DFT results

At the r2SCAN level, orthorhombic perovskite NaTaO3 in Pnma shows an energy of formation of -2.9 eV per atom. Experimentally, it has a formation enthalpy of -1378 kJ/mol (orthorhombic perovskite, powder, 298 K, oxide melt solution calorimetry with thermochemical cycle).

According to r²SCAN+rVV10, a neutral zinc-site vacancy (VZn) in tetragonal CdZnTe2 in P-4m2 (Zn-rich) has a defect formation energy of 2.5 eV.